Calculated properties

GaScN2 (Pna2_1, no. 33) was studied in DD-r2SCANH with spin-orbit coupling, where its excess of the smallest direct bandgap over the fundamental bandgap at the DD-r2SCANH level equals 0.00 eV.
Within r²SCAN, InZn4Ag8 (C2/m, no. 12) is found to have a r2SCAN E_ad(H2O) of -0.27 eV, a r2SCAN E_ad(NH3) of -0.55 eV and an adsorption energy of H2O relative to that of NH3 at the r²SCAN level of 0.277 eV.
Ga2ZnGeN4 (I-42m, no. 121) was studied in r²SCAN, where its formation enthalpy equals -0.47 eV per atom.
Within r2SCAN+rVV10, BaPd3Si (Imma) is found to have a calculated E_gap of 0.00 eV.
Hg2Nb2O7 (Fd-3m) was studied in HSE, where its HSE06 Fermi surface complexity factor for electrons equals 1, its HSE06 conduction-band effective mass in the light-mass direction equals 0.30 m_e, its m_e* (HSE06, heaviest direction) equals 0.30 m_e, its minimum same-k energy spacing from the lowest conduction band to the next near the conduction band minimum in HSE06 equals 2.43 eV, its assured n-type complexity factor calculated with the HSE06 hybrid functional equals 1 and its assured HSE06 electron DOS effective mass equals 0.29 m_e.
Within r2SCAN+rVV10, Cr2La3N6 (I4/mmm, no. 139) is found to have a magnetic moment per atom of 0.00 μB per atom.
WLu6O12 (R-3, no. 148) was studied in HSE, where its calculated E_gap equals 4.29 eV.
lanthanum oxyselenide (P-3m1, no. 164) was studied in r²SCAN, where its cell volume per atom equals 20.8 A^3/atom. In experiments on it, the volume is 20.44 Å³/atom (diffraction).
higher manganese silicide Mn4Si7 was studied in GGA-PBEsol, where its cell volume per atom equals 11.6 A^3/atom. Measurements on it find a volume of 12.12 Å³/atom (diffraction).
Within r²SCAN, Li12Pa3MoSe16 (P1) (remark: the magnetic order is undecided) is found to have a maximum on-site magnetic moment of 0.71 μB, a μ_0M_s of 0.02 T and an energy of the lowest non-ferromagnetic order relative to the ferromagnetic state of 0.0 meV per magnetic atom.
Within r2SCAN+rVV10, GaRb3Se3 (C2/m, no. 12) is found to have a shear modulus of elasticity of 7 GPa and an E of 19 GPa.
ZnCdHg2S4 (I-4, no. 82) was studied in HSE06+D3, where its magnetic moment per atom equals 0.00 μB per atom.
Within HSE, SiCCl3F3 (C2/m, no. 12) is found to have a calculated direct gap E_g^dir of 7.75 eV, a calculated density of 1.44 g/cm3 and an energy above the lowest-energy combination of other phases of 311 meV atom⁻¹.
Within GGA-PBEsol, Ir2SrGe2 (I4/mmm, no. 139) is found to have a calculated density of 11.03 g/cm3, an energy above the lowest-energy combination of other phases of -90 meV atom⁻¹ and a DOS at E_F of 0.27 per eV per atom.
Within r²SCAN, NiErSb (P6_3/mmc, no. 194) is found to have a cell volume per atom of 20.4 A^3/atom. In experiments on NiErSb (F-43m), the volume is 20.55 Å³/atom (diffraction).
scheelite strontium tungstate (I4_1/a, no. 88) was studied in r2SCAN+rVV10, where its calculated density equals 6.45 g/cm3, its energy above the lowest-energy combination of other phases equals -106 meV atom⁻¹ and its cohesive energy equals 6.55 eV per atom. In the lab, SrWO4 (I41/a) shows a density of 6.354 g/cm³ (scheelite).
Within r²SCAN, Zn3LuN3 (P6_3/mmc, no. 194) is found to have a compression modulus of 163 GPa.
The (101) surface of HfZr3Mo8O32 (C2) was studied in r²SCAN, where its surface energy γ equals 0.78 J m⁻².
Within r²SCAN, KZn11 (I41/amd) is found to have a cell volume per atom of 16.1 A^3/atom.
Within a hydrogen-like model (on r2SCAN+rVV10's band mass), As on S's site in ZnIn4P4S (R3m) (remark: a hydrogen-like estimate) is found to have an acceptor ionization energy of 0.05 eV and an energy separation between the deepest defect level and the nearest band edge of 0.05 eV.
GeSb4S7 (P-3m1, no. 164) was studied in HSE06+D3, where its formation enthalpy equals -0.22 eV per atom.
Nb12TlTe16 (Cm, no. 8) was studied in r2SCAN+rVV10, where its calculated density equals 7.63 g/cm3, its energy above the lowest-energy combination of other phases equals -1 meV atom⁻¹, its cohesive energy equals 4.82 eV per atom and its DOS at E_F equals 0.39 per eV per atom.
Mo12CrIn11O48 (Cmmm, no. 65) was studied in r2SCAN+U (remark: the magnetic order is undecided), where its maximum on-site magnetic moment equals 2.46 μB, its μ_0M_s equals 0.20 T and its energy of the lowest non-ferromagnetic order relative to the ferromagnetic state equals 0.0 meV per magnetic atom.
Pt3La2Si (Pmm2, no. 25) was studied in r²SCAN, where its formation enthalpy equals -1.21 eV per atom.